DFT results

- Ga3P2As [P3m1]: DFT-LDA incompressibility 84 GPa
- ScN [P6_3mc], at the lattice parameters of InN: PET-OMAD-S (machine-learned potential) (remark: without LO-TO splitting) highest optical phonon frequency at Γ 507 1/cm; vs observed: ScN (Fm-3m): highest zone-centre phonon = 340.7 cm⁻¹ (film, spectroscopic ellipsometry)
- ordered Cd0.2Hg0.8Se [Imm2]: DFT (PBEsol) formation energy per atom -0.27 eV atom⁻¹
- Pb2ZrNbO6 [P4/mmm], uniaxially strained by +1.5% along [110]: DFT (PBEsol) atomic volume 13.8 Å³/atom
- ordered Hf0.25Ti0.75O2 [C222]: DFT (PBEsol) calculated electronic band gap 2.27 eV
- La2Pt3Pd3 [P-4m2], -1% biaxial strain in the (100) plane: DFT (PBEsol) (remark: doubtful) DOS within ~0.2 eV of EF 0.514 states/eV per atom
- MgCo7O8 [P3m1], uniaxially strained by -0.75% along [0001]: DFT (PBE) (remark: not the ground state) maximum local spin moment 2.554 μ_B, strain-induced change in total energy 0.322 meV per atom, applied uniaxial stress (σ > 0 for tension) -1.083 GPa
- Ti4TaNb2Al9 [Pmmm]: PET-OMat-S (machine-learned potential) incompressibility 120 GPa